First-principles data

## Ba2SrTi3O9 (P3m1)
rigid-ion Morse (force field) results
remark: doubtful
shear modulus (Hill average): 89.49 GPa
Young's modulus (Hill average): 227.2 GPa
Poisson's ratio (Hill average): 0.270
longitudinal speed of sound in a polycrystal: 7.043 km/s
transverse speed of sound in a polycrystal: 3.956 km/s
elastic Debye temperature: 563.5 K

## CoAgCu3 (Imm2)
DFT-PBE results
magnetic moment: 0.33 μB per atom

## Zn2SSe (No. 160), at 3 GPa
DFT-PBEsol results
electron effective mass: 0.14 electron masses

## GaLiSSe, free-standing 2D crystal, lattice parameters set to InGaSSe values
DFT-HSE06 results
calculated smallest direct gap: 0.898 eV

## BaSb2 (No. 205)
DFT-PBE results
calculated band gap: 0.00 eV

## TiHfBa2Se6 (No. 164), +3% uniaxial strain parallel to [0001]
DFT-PBEsol results
volume: 26.5 Å³ per atom

## NbErO4 (No. 119)
PET-OMat-S (machine-learned potential) results
volume: 14.9 Å³ per atom

## MoO2Se (No. 123), at 5 GPa
DFT-PBE results
calculated band gap: 0.00 eV

## Pb3Co6TiSi3 (No. 156)
PET-OMat-S (machine-learned potential) results
bulk modulus: 142 GPa

## Ge2Si4C (No. 8)
DFT (LDA) results
volume: 17.1 Å³ per atom

## L12 Rh3Hf, -3.6% equibiaxial strain in (001)
SevenNet-l3i5 (machine-learned potential) results
energy relative to the unstrained cell: 33.30 meV/atom
mean in-plane stress, positive in tension: -10.35 GPa

## MoAsBr (No. 187)
rVV10 results
bulk modulus: 49 GPa

## ferroelectric NaNO2, -1.2% equibiaxial strain in (100)
GW (G₀W₀@PBE) results
calculated smallest direct gap: 6.785 eV
lab value: unstrained NaNO2 (Imm2): optical gap 3.14 eV (293.15 K, optical absorption edge)

## LiInSe2 (P3m1)
DFT (LDA) results
elastic constant C44: 8.92 GPa
Poisson's ratio (Hill average): 0.341
longitudinal speed of sound in a polycrystal: 3.385 km/s
transverse speed of sound in a polycrystal: 1.663 km/s
elastic Debye temperature: 190.4 K
lab value: LiInSe2 (Pna21): Debye temperature 265 K (calorimetric, adiabatic microcalorimetry from 2 K)

## Li2Sr (Fd-3m)
vdW-DF-cx results
remark: without LO-TO splitting
highest zone-center phonon: 277 cm⁻¹

## TiGd2N3 (No. 71), -2% equibiaxial strain in (100)
DFT-PBEsol results
longest distance from Ti to its first shell of neighbours: 2.311 Å
strain normal to the (100) plane: 1.290 %

## In4PN3 (No. 215)
GFN1-xTB (tight binding) results
Vickers hardness (empirical estimate): 3.683 GPa
longitudinal speed of sound in a polycrystal: 4.324 km/s
transverse speed of sound in a polycrystal: 2.082 km/s
elastic Debye temperature: 258.3 K

## CaCu5-type Co5La (No. 191)
DFT-PBE results
lattice constant a: 5.036 Å
lattice constant c: 3.957 Å
density: 8.285 g/cm³
mean distance to the nearest neighbour: 2.530 Å
lab value: a = 5.1, c = 3.968 Å (CaCu5 type), density 8.03 g/cm³ (approximate)

## NbTaS5 (No. 8)
HSE06@PBE results
calculated smallest direct gap: 1.573 eV

## K2MnCrF7 (Imma)
PBE+U results
largest spin moment on one atom: 4.670 μB

## TiGeO4 (Cmmm), +2% biaxial strain in the (100) plane
PBE+U results
volume: 10.8 Å³ per atom

## AgCs2SbBr6 (No. 123), P4/mmm ordering, 33% unlike pairs
optB88-vdW results
remark: doubtful: it includes the strain energy of another functional's geometry
energy relative to the Fm-3m order: 51.09 meV/atom

## TiSiC2 (P63mc)
PET-MAD-S 1.6 (machine-learned potential) results
bulk modulus: 178 GPa

## MoNb (No. 35), -0.5% equibiaxial strain in (001)
LAK results
calculated band gap: 0.00 eV